First-principles data

| Crystal | Space group | Case | Functional | Remark | Result | measured |
|---|---|---|---|---|---|---|
| rhombohedral lanthanum scandate | R-3 | - | HSE06 | - | calculated E<sub>gap</sub> 5.6 eV | LaScO3 (Pnma): band gap = 6.0 eV (onset of optical conductivity) |
| triclinic Se<sub>5</sub>S<sub>3</sub> | P1 | at 4 GPa | M05-2X | - | calculated E<sub>gap</sub> 4.4 eV | - |
| MnP-type WP | Pnma | - | PET-OMAD-S (machine-learned potential) | - | V/N 14 Å³/atom | volume = 14.39 Å³/atom (diffraction) |
| rhombohedral ordered AlTe<sub>0.5</sub>Se<sub>0.5</sub> | R3m | - | mBEEF | - | directionally averaged hole effective mass (harmonic mean) 0.477 m_0 | - |
| tetragonal CaZnSi | I4<sub>1</sub>md | - | SevenNet-l3i5 (machine-learned potential) | - | Voigt–Reuss–Hill shear modulus 26.09 GPa; Hill Young's modulus E<sub>H</sub> 68.32 GPa; second-order elastic constant C<sub>11</sub> 95.21 GPa; second-order elastic constant C<sub>12</sub> 33.51 GPa; second-order elastic constant C<sub>13</sub> 43.26 GPa; second-order elastic constant C<sub>33</sub> 110.2 GPa | - |
| orthorhombic MnFeB<sub>2</sub> | Amm2 | +4.5% biaxial strain in the (001) plane | PBEsol | - | density of electronic states g(E) within roughly 0.2 eV on either side of the Fermi level 0.542 states/eV per atom; mean Fermi speed 2.847 10⁵ m/s; spin polarisation near the Fermi level -44.43 %; largest on-site spin moment 1.676 μB; energy difference ΔE with respect to the unstrained lattice 51.63 meV per atom; average in-plane normal stress (+ tensile, − compressive) 21.98 GPa | - |
| trigonal Cd<sub>3</sub>Hg<sub>2</sub>ZnS<sub>6</sub> | P3m1 | - | HISS+SOC | - | calculated smallest direct gap 1.727 eV; directionally averaged hole effective mass (harmonic mean) 0.423 m_0 | - |
| LiInS2 | Pmn21 | - | r²SCAN | doubtful | directionally averaged hole effective mass (harmonic mean) 1.214 m_0 | - |
| NaNiO2 | P21/c | - | PBEsol | - | V/N 10 Å³/atom | NaNiO2 (C2/m): volume = 9.98 Å³/atom (diffraction) |
| monoclinic HfSn<sub>2</sub>PtS<sub>8</sub> | C2/m | - | HSE06 | - | calculated E<sub>gap</sub> 1.6 eV | - |
| LaAgMo2O8 | I-4 | at 10 GPa | r²SCAN | without LO-TO splitting | highest Γ-point phonon frequency 906 cm⁻¹ | - |
| rhombohedral SrCaPI | R3m | - | r²SCAN | - | V/N 32 Å³/atom | - |
| cubic Cs2NaRhF6 | #225 | - | PET-MAD-S 1.6+D3(BJ) (machine-learned potential) | - | heat of formation -2.7 eV atom⁻¹ | - |
| tetragonal bismuth oxytelluride | I4/mmm | - | PET-OMAD-S (machine-learned potential) | - | V/N 20 Å³/atom | - |
| orthorhombic SnSi<sub>5</sub> | Imm2 | -3% uniaxial strain along [001] | HSE06 | - | calculated E<sub>gap</sub> 0.7 eV | - |
| SnGe9 | Cm | - | MACE-MPA-0 (machine-learned potential) | - | θ<sub>D</sub>^el 294.9 K | - |